Calculations on AgPS$_2$ [P4mm] with r2SCAN meta-GGA yield a volume of 18.7 Å³ per atom.

With r2SCAN meta-GGA, we obtain for LaAgTiO$_4$ [P4/nmm] (at 12 GPa) a volume of 12.3 Å³ per atom. When LaAgTiO4 (P4/nmm) at ambient pressure is measured, the volume is 13.31 Å³/atom (diffraction).

With PET-OMat-S (machine-learned potential), we obtain for Hf2CoIr2NiAl2 [P-4m2] a volume of 15.0 Å³ per atom.

With DFT-LDA, we obtain for GeWS2Se2 [P-3m1] a volume of 18.8 Å³ per atom.

Calculations on ZrNb [Pmm2] with r2SCAN meta-GGA yield a volume of 20.4 Å³ per atom.

Calculations on Pb3MgHg2Te6 [Cmmm] (at 2 GPa) with r2SCAN meta-GGA yield a volume of 30.2 Å³ per atom.

With r2SCAN meta-GGA, we obtain for MgCd$_3$Hf$_4$Bi$_4$ [Amm2] a volume of 24.7 Å³ per atom.

Calculations on Ca$_2$Cu$_2$ZnO$_2$S$_2$ [I4/mmm] with r2SCAN meta-GGA yield a volume of 14.6 Å³ per atom.